Computed values

Task: estimate the rSCAN result for Ba2CaGeTe4 in P2/m (remark: doubtful: it includes the strain energy of another functional's geometry).
Answer: formation energy -1.43 eV/atom

Task: estimate the PBEsol result for Pb4Be2S3Se3 in #12.
Answer: formation energy -0.46 eV/atom

Task: estimate the r²SCAN result for CaLa7Zn2 in #38.
Answer: formation energy -0.10 eV/atom

Task: estimate the PET-OMat-S (machine-learned potential) result for Fe4Ga3 in #139.
Answer: formation energy -0.07 eV/atom

Q: What does WC give for Mg4LaCd in #123?
A: The formation energy is -0.09 eV/atom.

In experiments on AlSb (F-43m), the formation enthalpy is -50.4 kJ/mol, or -0.2612 eV/atom (298 K, tabulated standard enthalpy).
Task: estimate the HSE06 result for wurtzite aluminum antimonide (remark: doubtful: it includes the strain energy of another functional's geometry).
Answer: formation energy -0.28 eV/atom

Q: What does r²SCAN give for InB4N4P in #160?
A: The formation energy is -0.24 eV/atom.

Task: estimate the r²SCAN+rVV10 result for WFeCoSi in #216.
Answer: formation energy -0.07 eV/atom

Task: estimate the PBEsol result for MoRh in #65 (remark: doubtful: it relaxed to a cell whose proportions differ from the given one's by over 8%).
Answer: formation energy -0.20 eV/atom

Task: estimate the PBEsol result for LiSbS in #11.
Answer: formation energy -0.73 eV/atom

Q: What does r²SCAN give for SrAuZnGa in #160?
A: The formation energy is -0.49 eV/atom.

Q: What does r²SCAN give for silver gallium oxide in #122?
A: The formation energy is -1.33 eV/atom.